Computed values

Within SevenNet-0 (machine-learned potential), Pb2Sn2HgS5 (space group Cm, No. 8) (Cm ordered phase, 62% dissimilar pairs) is found to have a volume of 27 Å³/atom.

Within rev-vdW-DF2, SnIn2Se4 (space group R-3m) (R-3m order with 40% unlike pairs) is found to have a density of states within about 0.4 eV of the Fermi level of 0.160 states/eV per atom.

Ta3Pd (space group Cmmm, No. 65) (at 8 GPa) was studied in DFT-HSE06, where its transverse speed of sound in a polycrystal equals 1.839 km/s and its elastic Debye temperature equals 243.2 K.

T′-phase La2CuO4 was studied in DFT-PBEsol, where its volume equals 14 Å³/atom. When La2CuO4 (Cmce) is measured, the volume is 13.63 Å³/atom (diffraction).

Within PET-MAD-S 1.6 (machine-learned potential), MgSbF5 (space group P-1) (on the lattice of MgAuF5) is found to have a bulk modulus of 38 GPa.

Within DFT-HSE06, Co2Pd2Pt3 (space group Imm2) is found to have a computed band gap of 0.0 eV.

Rb2NaBi (space group P63/mmc) was studied in DFT-r2SCAN, where its elastic Debye temperature equals 134.0 K.

Within vdW-DF3-opt1, TiNb2S2Se4 (space group P3m1, No. 156) is found to have a volume of 21 Å³/atom.